[LDA] layered LiCoO2 in R-3m: V/N = 8 Å^3/atom [experiment: volume = 8.06 Å³/atom (diffraction)]
[BLYP] Pb₄FeSb₆S₁₄ in P2₁/c (remark: it relaxed far from the starting structure): a-axis length = 4.311 Å, b = 20.226 Å, c-axis lattice parameter = 16.594 Å, unit cell parameter beta = 94.06 deg
[r²SCAN+D3] fluorite-type strontium chloride: polycrystalline shear modulus G = 15.7 GPa, tensile modulus (isotropic) = 41.6 GPa, isotropic Poisson ratio ν = 0.324, elastic modulus C11 = 76.7 GPa, elastic modulus C12 = 20.6 GPa, elastic modulus C13 = 20.6 GPa [experiment: shear modulus = 14.69 GPa (fluorite, 300 K, Hill average from single-crystal constants, resonance), Poisson's ratio = 0.327 (fluorite, single crystal, 298 K, isotropic Hill average from single-crystal elastic constants, Brillouin scattering), C11 = 70.2 GPa, C12 = 16.4 GPa]
[HSE06] CdCl2-type nickel chloride: calculated VBM–CBM gap = 4.3 eV [experiment: band gap = 4.7 eV]